Computed values

DFT (PBEsol) run on Sn3Si5 in P3m1, P substituting for Si (site 5 of 5), 20% P finished: lattice constant a = 4.138 Å, lattice constant c = 13.31 Å, mean distance from the doped site to its 4 nearest neighbours = 2.444 Å, change in volume per atom = -0.459 %
DFT (PBE) run on BaS2 (barium disulfide) in C2/c finished: lattice constant a = 9.312 Å, lattice constant b = 4.808 Å, lattice constant c = 9.092 Å, β of the conventional cell = 118.0 °; vs lab value: a = 9.299, b = 4.736, c = 8.993 Å (diffraction, on the paper's own axes)
DFT (PBEsol) run on AgAu2Pt3 in Amm2 finished: lattice constant a = 4.762 Å, lattice constant b = 2.772 Å, lattice constant c = 14.43 Å, density = 18.95 g/cm³, mean distance to the nearest neighbour = 2.767 Å, shortest distance between two atoms = 2.764 Å
DFT (PBEsol) run on beta-trisilicon tetranitride in P63/m, substitutional oxygen on the nitrogen site (site 2 of 2), 6.25% O doping finished: lattice constant a = 7.580 Å, lattice constant c = 2.967 Å, mean distance from the doped site to its 3 nearest neighbours = 1.802 Å, change in volume per atom = 0.648 %
DFT (PBEsol) run on WS2 (tungsten(IV) sulfide), nanosheet, with +0.5% equibiaxial strain applied in the sheet plane finished: lattice constant a = 3.162 Å, height between the outermost atoms = 3.122 Å
r2SCAN meta-GGA run on ZrN in P63/mmc, P substituting for N, 12.5% P finished: lattice constant a = 3.256 Å, lattice constant c = 5.602 Å, mean distance from the doped site to its 6 nearest neighbours = 2.469 Å, change in volume per atom = 6.686 %
DFT (PBEsol) run on CoFe2Mn in Cmmm finished: lattice constant a = 2.767 Å, lattice constant b = 3.962 Å, lattice constant c = 7.946 Å, density = 8.601 g/cm³, mean distance to the nearest neighbour = 2.416 Å, shortest distance between two atoms = 2.416 Å
DFT (PBEsol) run on ZrGe (zirconium monogermanide) in Pnma finished: lattice constant a = 7.016 Å, lattice constant b = 3.893 Å, lattice constant c = 5.363 Å, density = 7.430 g/cm³, mean distance to the nearest neighbour = 2.678 Å, shortest distance between two atoms = 2.632 Å